Crystal & Symmetry & Case & experiment & Functional & Remark & Result \\
\hline
ZrSnSe4 & P-3m1, trigonal & on the lattice of ZrSnS4 & - & r2SCAN+rVV10 & - & calculated smallest direct gap 1.027 eV \\
LaB6 & Pm-3m & on the lattice of YB6 & unstrained LaB6 (Pm-3m): bulk modulus = 163.2 GPa (single crystal, 300 K, derived from measured elastic constants, sound velocity) & r2SCAN meta-GGA & - & bulk modulus 213 GPa \\
YNbO4 (yttrium orthoniobate) & Cmmm, orthorhombic & at 5 GPa & YNbO4 (C2/c) at ambient pressure: volume = 12.36 Å³/atom (diffraction) & DFT (PBE) & - & volume 13 Å³ per atom \\
Sb4SeTe5 & C2/m & -0.5% uniaxial strain along [100] & - & DFT-LDA & - & lattice constant a 19.62 Å; lattice constant b 4.215 Å; lattice constant c 7.299 Å; density 6.675 g/cm³; mean distance to the nearest neighbour 2.992 Å; shortest distance from Te to its first shell of neighbours 2.976 Å \\
delta3-molybdenum mononitride & - & -3% uniaxial strain along [0001] & - & DFT (PBEsol) & - & mean transverse strain 1.045 % \\
Sc4InN5 & R-3m, rhombohedral & - & - & DFT (PBEsol) & - & hole mass (harmonic mean over directions) 0.382 m_e \\
WMoS4 & - & sheet & - & HSEsol & doubtful: the step to a band edge, which was taken from another method's bands, may not hold here & electron affinity 5.8 eV \\
ZrGeN2 & P4/mmm, tetragonal & - & - & MACE-MPA-0 (machine-learned potential) & - & volume 12 Å³ per atom \\